Simulation summary

Formula; Symmetry; Case; observed; Method; Remark; Result
GeAs2Te4; R-3m; -0.5% biaxial strain in the (0001) plane; -; rev-vdW-DF2; -; "energy difference ΔE with respect to the unstrained lattice 0.383 meV/atom; average in-plane normal stress (+ tensile, − compressive) -0.430 GPa"
Ti3Ru; Immm; -; -; PET-OMat-S (machine-learned potential); -; "Voigt–Reuss–Hill shear modulus 58.42 GPa; VRH Young's modulus 153.9 GPa; νH 0.317; longitudinal acoustic velocity (polycrystalline average) 5.818 km s⁻¹; vt (polycrystal) 3.012 km s⁻¹; elastic Debye temperature θD 400.2 K"
MoSe₂; C2/m; -; -; r2SCAN+rVV10; -; average volume per atom 21.1 Å³ per atom
LuMn₂Sn₂; I4/mmm; ε_biax = -4.5% in the (100) plane; -; MS0; not the ground state; "density of electronic states g(E) within roughly 0.2 eV on either side of the Fermi level 0.711 states/eV per atom; maximum atom-resolved spin moment 3.390 μ_B"
Hf₂ZrS₅Se; P3m1; -; -; PET-OMAD-S+D3(BJ) (machine-learned potential); -; incompressibility 48 GPa
ordered Cd₀.₅Zn₀.₅Te; P4/mmm; -; -; PET-OMAD-S (machine-learned potential); -; "Voigt–Reuss–Hill shear modulus 20.69 GPa; VRH Young's modulus 54.74 GPa; c11 78.90 GPa; c12 52.95 GPa; c13 22.98 GPa; c33 107.7 GPa"
SnSi7C8; R3m; +2% biaxial strain in the (0001) plane, other dimensions held; -; r²SCAN; -; "average nearest-neighbor distance 1.904 angstrom; minimum first-shell distance around C 1.848 angstrom; longest center-to-vertex distance in the C coordination polyhedron 2.060 angstrom"
CaMoO₄; I4₁/a; under an applied pressure of 16 GPa; CaMoO4 (tetragonal scheelite, I41/a) at ambient pressure: band gap = 4.5 eV (single crystal, optical absorption); DD-RSH-CAM; -; calculated bandgap energy 6.22 eV
CuRhSnSe₄; Imma; -; -; GGA-PBEsol; doubtful: the gap is so narrow that the bands may be crossed or inverted; calculated bandgap energy 0.11 eV
ordered GeSe₀.₂₅Te₀.₇₅; Cm; ε_biax = -3.6% in the (001) plane; -; r²SCAN; -; "energy difference ΔE with respect to the unstrained lattice 10.71 meV/atom; average in-plane normal stress (+ tensile, − compressive) -0.884 GPa"
CaCoGe; C2/m; under an applied pressure of 6 GPa; -; GGA-PBEsol; -; incompressibility 81 GPa
ordered FeSbSe₀.₇₅S₀.₂₅; P1; under an applied pressure of 20 GPa; -; GGA-PBEsol; doubtful; hole effective mass mh* harmonically averaged over directions 0.690 m₀
chloranil (C₆Cl₄O₂); -; +4.5% biaxial (001) strain at constant perpendicular cell length; -; HSE06+D3; -; calculated bandgap energy 2.68 eV
AlAs; -; ε_biax = -1% in the (001) plane; unstrained AlAs (F-43m): volume = 22.67 Å³/atom (diffraction); PET-OMat-S (machine-learned potential); -; average volume per atom 23.3 Å³ per atom
CsKTeF₆; P312; shear strain of +2.4% between the [0001] and [112̄0] directions; -; BLYP; -; calculated Eg (direct) 4.293 eV
Pb₂Hf₇O₁₆; R3̄; -; -; PET-MAD-S 1.6 (machine-learned potential); -; average volume per atom 12.7 Å³ per atom
SrTiP₂O₈; P3̄m1; -; -; MACE-MPA-0+D3(BJ) (machine-learned potential); -; incompressibility 78 GPa
AlAsO₄; C222₁; ε_biax = -2% in the (001) plane; -; HSEsol; -; calculated bandgap energy 6.16 eV
TiMoTaC₃; P3m1; under uniaxial strain of -3% in the [0001] direction, other dimensions fixed; -; rSCAN; -; density of electronic states g(E) within roughly 0.2 eV on either side of the Fermi level 0.378 states/eV per atom
Fe2Si; P-3m1; +1% biaxial strain in the (0001) plane, other dimensions held; -; GGA-PBEsol; -; total magnetic moment per atom 0.67 Bohr magnetons per atom
ordered TiNiGe₀.₂₅Si₀.₇₅; Pm; -; -; GGA-PBEsol; -; "lattice parameter a 6.119 angstrom; lattice parameter b 3.645 angstrom; c-axis lattice parameter 6.986 angstrom; density 6.214 g/cm^3; average nearest-neighbor distance 2.386 angstrom; cell angle beta (conventional cell) 90.27 °"
hexagonal LiO; P63/mmc; +1.5% uniaxial strain along [1-100], other dimensions held; -; TASK; -; "E_onset (α = 10 μm⁻¹) 5.790 eV; optical reflectance for 589 nm light 5.278 %; n(589 nm) 1.597; extinction coefficient at 589 nm 0.000; n(193 nm) 1.771; extinction coefficient at 193 nm 0.655"
InGaNSb; Pmmm; -; -; GGA-PBEsol; -; average volume per atom 18.6 Å³ per atom
VRuCoGa; F4̄3m; -; -; HSE; -; "density of electronic states g(E) within roughly 0.2 eV on either side of the Fermi level 0.310 states/eV per atom; electron spin polarization in an energy window around EF 99.90 %; maximum atom-resolved spin moment 1.561 μ_B"